Computed values

B2 PdTi (7.5 GPa) was studied in MACE-MPA-0 (machine-learned potential), where its volume equals 15.3 Å³ per atom. When PdTi (Pm-3m) at ambient pressure is measured, the volume is 16.08 Å³/atom (diffraction).
Within HSE06+D3, 1T-HfSe$_2$ is found to have a volume of 25.5 Å³ per atom.
U2Ta [I4/mmm] was studied in MACE-MPA-0 (machine-learned potential), where its volume equals 19.7 Å³ per atom.
Ca2Ag7AuP4 [Pm] (+1.2% biaxial strain in the (001) plane) was studied in SevenNet-l3i5 (machine-learned potential), where its volume equals 19.4 Å³ per atom.
Within DFT (PBEsol), Cs$_2$NiRh$_2$S$_4$ [Cm] is found to have a volume of 24.5 Å³ per atom.
ordered Al$_{0.5}$Ga$_{1.5}$O$_3$ [R3] ((0001) in-plane biaxial strain of +3%) was studied in DFT (r2SCAN), where its volume equals 9.8 Å³ per atom.
Bi$_2$CuFS$_3$ [P2$_1$/m] was studied in DFT (PBEsol), where its volume equals 19.6 Å³ per atom.
BiCu$_2$In$_2$Sb [P-4m2] (2 GPa) was studied in DFT (PBEsol), where its volume equals 21.8 Å³ per atom.
Within DFT (PBEsol), 21H-CSi ((0001) in-plane biaxial strain of +3%) is found to have a volume of 10.9 Å³ per atom. Measurements on unstrained CSi (R3m) find a volume of 10.36 Å³/atom (diffraction).
Within hybrid DFT (HSE06), MnFe3Co3Pt [P4mm] (remark: not the ground state; doubtful: it relaxed to a cell whose proportions differ from the given one's by over 8%) is found to have a volume of 13.2 Å³ per atom.
Within SevenNet-l3i5 (machine-learned potential), As$_3$Na$_2$Pb$_4$Rb$_2$Sb [Cm] is found to have a volume of 35.0 Å³ per atom.
Within HSE06+D3, Ga$_2$In$_4$SSe$_5$ [P3m1] (ε_[1-100] = -2.4%, uniaxial) is found to have a volume of 27.3 Å³ per atom.
Within DFT (r2SCAN), Ga$_2$Ni$_{12}$TaW [I4/mmm] is found to have a volume of 11.4 Å³ per atom.
Ni$_4$Si$_3$Ti [Cmm2] was studied in OFR2, where its volume equals 11.6 Å³ per atom.
AgInSe$_2$ [R-3m] (ε_[11-20] = +2%, uniaxial) was studied in DFT (r2SCAN), where its volume equals 22.7 Å³ per atom. As measured, unstrained AgInSe2 (I-42d) has a volume of 27.27 Å³/atom (diffraction).
Nb$_4$O$_5$ [P4$_2$/nmc] ((110) in-plane biaxial strain of -0.8%) was studied in PET-OMat-S (machine-learned potential), where its volume equals 12.2 Å³ per atom. Experiment gives unstrained Nb4O5 (P42/nmc) a volume of 11.83 Å³/atom (diffraction).
As$_3$BiGa$_4$ [P-43m] was studied in DFT (LDA), where its volume equals 24.2 Å³ per atom.
O$_7$Ti$_2$V$_2$ [Fd-3m] was studied in DFT (r2SCAN), where its volume equals 10.2 Å³ per atom.
Within DFT (r2SCAN), V3PtB4 [Pmmm] is found to have a volume of 9.4 Å³ per atom.
HgSeSi [P3m1] (3 GPa) was studied in WC, where its volume equals 20.3 Å³ per atom.
Within HSEsol+SOC, Al$_2$GaZr [P4/mmm] is found to have a volume of 16.6 Å³ per atom.
Within DFT (PBEsol), CoGeMo [Pnma] is found to have a volume of 13.1 Å³ per atom.
Within PET-OMat-S (machine-learned potential), BeCd$_2$HgMg$_2$Te$_6$ [Pm] is found to have a volume of 33.2 Å³ per atom.
Within r²SCAN+D3(BJ), Hf$_2$Nb$_2$S$_7$Te [Pm] is found to have a volume of 21.8 Å³ per atom.
Ga$_2$In$_4$LaPt [P4/mmm] was studied in DFT (r2SCAN), where its volume equals 22.9 Å³ per atom.
Within DFT (PBEsol), ordered K$_{0.2}$Na$_{0.8}$Br [Immm] is found to have a volume of 27.9 Å³ per atom.
Within hybrid DFT (HSE06), Bi$_2$CN$_2$O$_2$ [P-3m1] ((10-10) in-plane biaxial strain of -2.4%) is found to have a volume of 15.2 Å³ per atom.
In$_4$IrPt$_3$Sr$_2$ [P-4m2] was studied in DFT (r2SCAN), where its volume equals 23.0 Å³ per atom.
Within DFT (PBEsol), Au$_3$NbTe$_4$ [Imm2] is found to have a volume of 26.8 Å³ per atom.
Mo2Cu3Ni3 [P-6m2] was studied in EAM (force field), where its volume equals 12.3 Å³ per atom.
Ag$_6$CdGe [P4/mmm] was studied in DFT (r2SCAN), where its volume equals 17.6 Å³ per atom.
Within r²SCAN+D3(BJ), CIN [R3m] (at 4 GPa) is found to have a volume of 20.3 Å³ per atom.